Simulation summary

* TiSnTaSe6 (P3m1): BEEF-vdW density of states N(E) averaged over approximately E_F ± 0.2 eV 0.382 states/eV per atom
* ordered Zr0.5Ti0.5Te2 (No. 10), external pressure of 1.5 GPa: PBEsol+DMFT largest local d moment surviving at long times in the paramagnet 0.114 μB, largest instantaneous d-shell magnetic moment 1.547 μB, quasiparticle mass enhancement 1.092
* Ta2O5 (No. 65): HSE calculated minimum vertical band gap 4.307 eV [expt.: Ta2O5 (Amm2): band gap = 4.0 eV (powder, diffuse reflectance)]
* InSiO3 (No. 162): LDA ΔH_f -2.21 eV per atom